Computed values

| crystal | symmetry | system | experimental value | method | result |
|---|---|---|---|---|---|
| V2Pt3Se5Te5 | Cm | - | - | r²SCAN+D3(BJ) | a-axis length 13.31 Å; b 3.802 Å; lattice constant c 13.76 Å; calculated density 8.237 g cm⁻³; mean nearest-neighbor separation 2.526 Å; ∠(a, c) of the conventional cell 95.28 ° |
| MnCoGe | Pnma | - | a = 5.919, b = 3.813, c = 7.062 Å (1.2 K, neutron powder diffraction, on the paper's own axes) | GGA-PBEsol | a-axis length 5.699 Å; b 3.722 Å; lattice constant c 6.986 Å; calculated density 8.361 g cm⁻³; mean nearest-neighbor separation 2.374 Å; shortest interatomic distance 2.299 Å |
| Nb6MnRh | Pm-3 | - | - | r²SCAN | a-axis length 5.109 Å |
| Ba2Au5Ga | - | (100) film, about 10 Å thick (on the ordered crystal's own axes) | - | GGA-PBEsol | a-axis length 6.496 Å; b 9.863 Å; mean nearest-neighbor separation 2.726 Å; thickness d from the bottommost to the topmost atom 9.431 Å |
| Heusler MnCo2Ge | - | W substituting for Mn, 1 out of 8 | - | GGA-PBEsol | a-axis length 5.687 Å; average of the 8 shortest interatomic distances from the doping site 2.457 Å; volume change per atom 1.832 % |
| Na2FeBr4 | Cmmm | Cl substituting for Br (4-fold site), 1 out of 16 | - | r²SCAN | a-axis length 8.573 Å; b 11.47 Å; lattice constant c 3.983 Å; average of the 4 shortest interatomic distances from the doping site 2.682 Å; volume change per atom -0.774 % |
| K2NaI3 | Immm | - | - | HSE | a-axis length 4.862 Å; b 6.992 Å; lattice constant c 14.73 Å; calculated density 3.195 g cm⁻³; mean nearest-neighbor separation 3.396 Å; shortest interatomic distance 3.307 Å |
| Cu2Ge | P4/nmm | - | - | r²SCAN | a-axis length 3.703 Å; lattice constant c 5.937 Å; calculated density 8.149 g cm⁻³; mean nearest-neighbor separation 2.461 Å; average bond length from Ge to its 9 closest atoms 2.566 Å |